| crystal | space group | system | method | remark | result | experimental value |
|---|---|---|---|---|---|---|
| monoclinic Ga4TeSe3 | P2_1/m, No. 11 | arsenic-for-tellurium substitution, 1-in-4 replacement | LDA | - | calculated widest band gap in the vicinity of the Fermi level 0.270 eV; calculated energy gap between occupied and unoccupied states 0.000 eV | - |
| trigonal LaAgCdP2 | P3m1, No. 156 | neutral phosphorus monovacancy (next to 3 Ag, 1 Cd and 3 La), 45-atom simulation cell | r2SCAN+D3(BJ)-ATM | - | calculated widest band gap in the vicinity of the Fermi level 1.000 eV; calculated energy gap between occupied and unoccupied states 0.000 eV | - |
| trigonal NaLiSiH6 | P312, No. 149 | neutral sodium antisite on the lithium site, 72-atom simulation cell | HISS | - | calculated widest band gap in the vicinity of the Fermi level 3.886 eV; calculated energy gap between occupied and unoccupied states 3.886 eV | - |
| monoclinic iron orthoniobate | C2/m, No. 12 | nitrogen-for-oxygen substitution (site 2 of 4), 1-in-24 replacement | r2SCAN+rVV10 | not the ground state | calculated widest band gap in the vicinity of the Fermi level 1.041 eV; calculated energy gap between occupied and unoccupied states 1.041 eV | undoped FeNbO4 (alloy, Pbcn): band gap 2.08 eV (photoelectrochemical spectral response) |
| copper(II) molybdate-III | P-1, No. 2 | titanium-for-copper substitution, 1-in-4 replacement | PBE0 | not the ground state; doubtful: the cell isn't fully relaxed | calculated widest band gap in the vicinity of the Fermi level 1.186 eV; calculated energy gap between occupied and unoccupied states 1.186 eV; net μ_spin per cell 1 μB; maximum local spin moment 0.774 μB | - |
| monoclinic Ge3Si2 | C2/c, No. 15 | gallium-for-germanium substitution (site 1 of 3), 1-in-18 replacement | r²SCAN | - | calculated widest band gap in the vicinity of the Fermi level 0.589 eV; calculated energy gap between occupied and unoccupied states 0.000 eV | Si0.4Ge0.6 (alloy, amorphous): optical gap 1.53 eV (film, hydrogenated (about 10 at.% H), E04 gap (absorption 10^4 cm-1), photothermal deflection spectroscopy) |
| MgZn3O4 | P21/m | neutral O vacancy (next to 6 Zn), 32-atom cell | HSE | - | calculated widest band gap in the vicinity of the Fermi level 2.124 eV; calculated energy gap between occupied and unoccupied states 2.124 eV | Mg0.25Zn0.75O (alloy, wurtzite, P63mc): band gap 3.8 eV (film, 300 K, optical absorption) |
| tetragonal Ag2TeI4 | I4/m, No. 87 | phosphorus-for-tellurium substitution, 1-in-4 replacement | M06-SX | - | calculated widest band gap in the vicinity of the Fermi level 1.672 eV; calculated energy gap between occupied and unoccupied states 1.672 eV; net μ_spin per cell 1 μB; maximum local spin moment 0.403 μB | - |
| monoclinic Cd6S2Se3Te | Cm, No. 8 | bismuth-for-selenium substitution (site 2 of 3), 1-in-9 replacement | GW (G₀W₀@r2SCAN) | - | calculated widest band gap in the vicinity of the Fermi level 0.486 eV; calculated energy gap between occupied and unoccupied states 0.486 eV | - |
| Ga2SeS | - | nitrogen-for-sulfur substitution in a sheet, 1-in-8 replacement | HSE | - | calculated widest band gap in the vicinity of the Fermi level 1.552 eV; calculated energy gap between occupied and unoccupied states 1.032 eV; net μ_spin per cell 1 μB; maximum local spin moment 0.487 μB | - |
| monoclinic Rb2KTlI4 | P2/m, No. 10 | neutral iodine monovacancy (next to 1 K, 3 Rb and 2 Tl), 32-atom simulation cell | r2SCAN+D3(BJ) | - | calculated widest band gap in the vicinity of the Fermi level 2.612 eV; calculated energy gap between occupied and unoccupied states 0.806 eV | - |
| orthorhombic Sc3InAl2N6 | Pmmm, No. 47 | silicon-for-aluminum substitution, 1-in-8 replacement | HSE | - | calculated widest band gap in the vicinity of the Fermi level 1.952 eV; calculated energy gap between occupied and unoccupied states 0.000 eV | - |
| rhombohedral CsTlBr2 | R-3m, No. 166 | - | GW (G₀W₀@r2SCAN) | - | calculated widest band gap in the vicinity of the Fermi level 5.037 eV; calculated energy gap between occupied and unoccupied states 5.037 eV | - |
| orthorhombic Mo2S3Te | Pmm2, No. 25 | - | SCAN0 | - | calculated widest band gap in the vicinity of the Fermi level 1.579 eV; calculated energy gap between occupied and unoccupied states 1.579 eV | - |
| HPbOI | C2/m | - | rVV10 | - | calculated widest band gap in the vicinity of the Fermi level 2.038 eV; calculated energy gap between occupied and unoccupied states 2.038 eV | - |
| LiRuBi2O6 | P21/c | - | HSE | not the ground state | calculated widest band gap in the vicinity of the Fermi level 1.103 eV; calculated energy gap between occupied and unoccupied states 1.103 eV; maximum local spin moment 1.754 μB | - |
| trigonal Cd12Zn4S4AsSe11 | P3m1, No. 156 | - | PBEsol0 | doubtful: the cells may be in different spin or electronic states, so their differences needn't come from the stated change | calculated widest band gap in the vicinity of the Fermi level 1.043 eV | - |
| monoclinic Ca2CrPO7 | Cm, No. 8 | neutral interstitial fluorine, 33-atom simulation cell | HISS | doubtful | calculated widest band gap in the vicinity of the Fermi level 2.102 eV | - |
| Rb2KCoH6 | Fm-3m | Ca substituting for Rb, 1 in 8 | r²SCAN | - | calculated widest band gap in the vicinity of the Fermi level 2.292 eV; calculated energy gap between occupied and unoccupied states 0.000 eV | - |
| SiSSe | C2/m | - | evGW@r2SCAN | - | calculated widest band gap in the vicinity of the Fermi level 4.717 eV; calculated energy gap between occupied and unoccupied states 4.717 eV | - |
| BaB2SnO6 | R-3 | Bi substituting for Sn, 1 in 4 | r2SCAN0 | - | calculated widest band gap in the vicinity of the Fermi level 3.399 eV; calculated energy gap between occupied and unoccupied states 2.041 eV; net μ_spin per cell 1 μB; maximum local spin moment 0.206 μB | - |
| tetragonal indium(III) phosphate | I4_1/amd, No. 141 | neutral oxygen monovacancy, 36-atom simulation cell | HSE | - | calculated widest band gap in the vicinity of the Fermi level 3.618 eV; calculated energy gap between occupied and unoccupied states 3.618 eV | undoped InPO4 (orthorhombic, Cmcm): band gap 4.5 eV |
| tetragonal Hg2SiS4 | I-4, No. 82 | neutral silicon monovacancy, 35-atom simulation cell | r²SCAN | - | calculated widest band gap in the vicinity of the Fermi level 1.351 eV; calculated energy gap between occupied and unoccupied states 1.351 eV | - |
| monoclinic In5Ga3Te4Se4 | Pm, No. 6 | - | HSE06+D3(BJ) | - | calculated widest band gap in the vicinity of the Fermi level 1.030 eV; calculated energy gap between occupied and unoccupied states 1.030 eV | - |